Simulation summary

cubic perovskite rubidium trifluorocadmate
functional: r²SCAN
static εr: 11.9

cristobalite-type germanium(IV) oxide in P4_12_12, +1% strain along [110], no Poisson relaxation
functional: PBEsol
static εr: 5.7
experimental value: unstrained GeO2 (P42/mnm): static permittivity = 14.5 (single crystal, in the basal plane, infrared reflectance)

diniobium pentoxide (Nb2O5) in Pbam
functional: r²SCAN
static εr: 19.5
experimental value: Nb2O5 (amorphous): static permittivity = 41.4 (ac value)

calcium difluoride (CaF2) in Pmc2_1, strained +1.12% in shear between [100] and [010]
functional: PBE
static εr: 9.1
experimental value: unstrained CaF2 (Fm-3m): static permittivity = 6.7

ZrPCl in P3m1, -0.8% equibiaxial strain in (0001)
functional: PBE+D3(BJ)
static εr: 21.6

GaAl3N4 in Pm, -2% biaxial strain in the (010) plane
functional: PBEsol
static εr: 8.9

anhydrous lithium hydroxide (LiOH) in R3m, -1.5% [0001] uniaxial strain
functional: PBEsol
static εr: 7.8

RbCsBr2 in P-3m1
functional: PBE
static εr: 6.1